| Crystal | Symmetry | experimental value | Method | Atomic volume [A^3/atom] |
|---|---|---|---|---|
| Cu3 In1 O2 | Cmce, no. 64 | - | DFT-PBEsol | 15.5 |
| In1 S1 Sb1 Sn1 | R3m, no. 160 | - | r²SCAN+rVV10 | 30.1 |
| Ag4 Al1 Ga1 Y6 | C2/m, no. 12 | - | DFT-HSE06 | 24.0 |
| Li4 O4 Pt1 | I4/m, no. 87 | - | MACE-MPA-0 (machine-learned potential) | 10.9 |
| Ba1 Pd2 Sr2 | Cmc21, no. 36 | - | DFT-r2SCAN | 34.5 |
| As1 Sb1 Sr3 | Pmmn, no. 59 | - | PET-MAD-S 1.6+D3(BJ) (machine-learned potential) | 35.0 |
| Ru2 Si4 Zr3 | C2/m, no. 12 | - | PET-MAD-S 1.6 (machine-learned potential) | 16.4 |
| F1 S2 Sn1 Sr1 | P4/nmm, no. 129 | - | PET-MAD-S 1.6 (machine-learned potential) | 21.5 |
| Hf1 O4 Sn1 | Cmmm, no. 65 | - | SevenNet-0 (machine-learned potential) | 12.7 |
| O4 Sb1 Sc1 | Cmmm, no. 65 | - | DFT (LDA) | 11.5 |
| Hf1 Se4 Si1 | I41/a, no. 88 | - | PET-OMat-S (machine-learned potential) | 22.3 |
| Ag1 In1 Sn1 | R3m, no. 160 | - | MACE-MPA-0 (machine-learned potential) | 24.0 |
| manganese metal | P6/mmm, no. 191 | Mn (I-43m): volume 12.21 Å³/atom (298 K, diffraction) | DFT-HSE06 | 10.2 |
| Pb3 Si4 Zn5 | P-43m, no. 215 | - | DFT-r2SCAN | 21.8 |
| La2Pd5Pt7Sb2 | Fmm2 | - | DFT-r2SCAN | 17.6 |
| Ir3 Rh1 Ru2 Zr2 | Fmmm, no. 69 | - | DFT-r2SCAN | 15.4 |
| Nb1 O14 Ta1 Y6 | C2, no. 5 | - | OFR2 | 13.1 |
| Al2 Ga1 In1 N3 P1 | Cm, no. 8 | - | DFT-PBEsol | 13.9 |
| Ag1 Al2 Cu1 Te4 | I-4, no. 82 | - | BEEF-vdW | 30.4 |
| Ga1 P1 Sb1 Sr2 | P21/m, no. 11 | - | DFT-r2SCAN | 30.4 |
| Bi1 Li1 Sn3 Te5 | R3m, no. 160 | - | DFT-PBEsol | 30.3 |
| In1 Pd1 U1 | P-62m, no. 189 | - | DFT-r2SCAN | 22.5 |
| In1 Sc4 Se8 Tl3 | R-3m, no. 166 | - | DFT-PBEsol | 24.8 |
| Ge1 Se6 Sn5 | C2/m, no. 12 | - | DFT-r2SCAN | 26.5 |